{"formula": "D022 VAl₃", "case": "under biaxial strain of +1% in the (110) plane", "xc": "DFT-LDA", "DOS near EF (about ±0.2 eV) [states/eV per atom]": 0.247, "average band velocity magnitude at EF [10⁵ m/s]": 2.047, "strain energy Es [meV/atom]": 2.943, "average of the two in-plane principal stresses (tension taken as positive) [GPa]": 3.327}
{"formula": "Zn3Al", "sg": "C2/m", "case": "-2% biaxial strain in the (010) plane", "xc": "DFT (r2SCAN)", "remark": "doubtful: the k-mesh, or the interpolation on it, may be too coarse", "volume [Å^3/atom]": 14.8}
{"formula": "ordered Cd₀.₆₂₅Hg₀.₁₂₅Zn₀.₂₅S", "sg": "P3m1", "xc": "DFT (r2SCAN)", "density ρ [g/cm3]": 4.976, "average nearest-neighbor distance [Å]": 2.472, "a [Å]": 4.065, "unit-cell edge length c [Å]": 26.82, "average distance from the S site to its 4 nearest neighbors [Å]": 2.500}
{"formula": "Ti₃Cu", "sg": "Fm-3m", "xc": "DFT (PBEsol)", "elastic constant C12 [GPa]": 110.2, "elastic constant C44 [GPa]": 57.44, "largest atomic spin magnetic moment [Bohr magnetons]": 0.540, "Hill-averaged Poisson ratio": 0.397}
{"formula": "CuIr2", "sg": "P-3m1", "xc": "DFT-LDA", "DOS near EF (about ±0.2 eV) [states/eV per atom]": 0.717, "average band velocity magnitude at EF [10⁵ m/s]": 5.719, "ħω_p (directional average) [eV]": 7.520, "in-plane Drude plasma frequency [eV]": 7.696, "c-axis Drude plasma frequency [eV]": 7.157, "direction-averaged ρλ [10⁻¹⁶ Ω m²]": 5.910}
{"formula": "Ba₂AgO₂F", "sg": "R-3m", "xc": "DFT (r2SCAN)", "minimum optical phonon frequency ω_min at the Γ point (imaginary modes negative) [cm⁻¹]": 46.02, "mean phonon thermal conductivity κph at a temperature of 300 K [W/(m K)]": 1.402, "κL perpendicular to c at 300 K [W/(m K)]": 1.249, "κL along the c axis at 300 K [W/(m K)]": 1.706, "mean κ_lat of the monoisotopic crystal at T = 300 K [W/(m K)]": 1.404}
{"formula": "In4SbP3", "sg": "P-43m", "xc": "hybrid DFT (HSE06)", "calculated energy band gap [eV]": 0.68}
{"formula": "LiBaIrH6", "sg": "F-43m", "xc": "DFT (r2SCAN)", "minimum optical phonon frequency ω_min at the Γ point (imaginary modes negative) [cm⁻¹]": -57.29, "⟨ε∞⟩": 3.615, "zero-frequency electronic refractive index (directional average)": 1.901, "Δn (ne − no)": 0.000}
{"formula": "Ba2TeI2", "sg": "R-3m", "xc": "r2SCAN+rVV10", "volume [Å^3/atom]": 47.7}
{"formula": "Mg2Cd3Te5", "sg": "I-4m2", "xc": "DFT (PBEsol)", "calculated minimum vertical band gap [eV]": 1.255, "experiment": "Cd0.6Mg0.4Te (alloy, F-43m): band gap 2.35 eV (film, 5 K)"}
{"formula": "Cs₂TeCl₄I₂", "sg": "I4/mmm", "xc": "DFT (PBEsol)", "elastic constant C33 [GPa]": 12.09, "elastic constant C44 [GPa]": 5.85, "Γ-point frequency of the computational cell's topmost phonon branch [cm⁻¹]": 258.3, "Hill-averaged Poisson ratio": 0.303, "longitudinal wave speed cL in a polycrystal [km/s]": 2.086, "transverse sound velocity vt of the polycrystalline aggregate [km/s]": 1.110}
{"formula": "MoAg₂Cu", "sg": "I4/mmm", "xc": "hybrid DFT (HSE06)", "remark": "without LO-TO splitting", "ω_max(Γ) [cm⁻¹]": 219}
{"formula": "ordered BaSe₀.₅Te₀.₅", "sg": "P4/mmm", "xc": "hybrid DFT (HSE06)", "density ρ [g/cm3]": 4.969, "average nearest-neighbor distance [Å]": 3.425, "a [Å]": 4.844, "unit-cell edge length c [Å]": 6.854, "minimum nearest-neighbour distance for Ba [Å]": 3.425}
{"formula": "Y₂Pt₃Si", "sg": "R-3m", "xc": "DFT-LDA", "volume [Å^3/atom]": 17.3}
{"formula": "GeSi13", "sg": "R3m", "xc": "PET-OMat-S (machine-learned potential)", "remark": "without LO-TO splitting", "ω_max(Γ) [cm⁻¹]": 502}
{"formula": "RuRh₂Al₄", "sg": "Cmmm", "xc": "DFT (r2SCAN)", "ΔEf [eV per atom]": -0.85}